Simulation summary

According to GFN1-xTB (tight binding), zinc-blende Si0.5Ge0.5 (space group F-43m, #216) has an average volume per atom of 23.1 Å³ per atom.
At the rMS-RPBEl level, In3PAs2 (space group P-3m1, #164) shows an average volume per atom of 22.4 Å³ per atom.
At the DFT (r2SCAN) level, ordered ZrGe0.5Si0.5O4 (space group I-4, #82) shows an average volume per atom of 10.2 Å³ per atom.
According to DFT (r2SCAN), BeCd6S7 (space group R3, #146) has an average volume per atom of 23.4 Å³ per atom.
According to DFT (r2SCAN), ordered PdSi0.25Ge0.75 (space group Pmm2, #25) has an average volume per atom of 19.9 Å³ per atom.
At the vdW-DF3-opt1 level, lead sulphide (space group Pm-3m, #221) shows an average volume per atom of 23.5 Å³ per atom. When PbS (Fm-3m) is measured, the volume is 26.15 Å³/atom (diffraction).
According to sX-LDA, Mg2Ga2S5 (space group P-3m1) (-2% biaxial strain in the (0001) plane) has an average volume per atom of 18.8 Å³ per atom.
According to DFT (PBEsol), HfCuPb (space group Pnma, #62) ((100) biaxial strain, ε = -2%) has an average volume per atom of 18.6 Å³ per atom.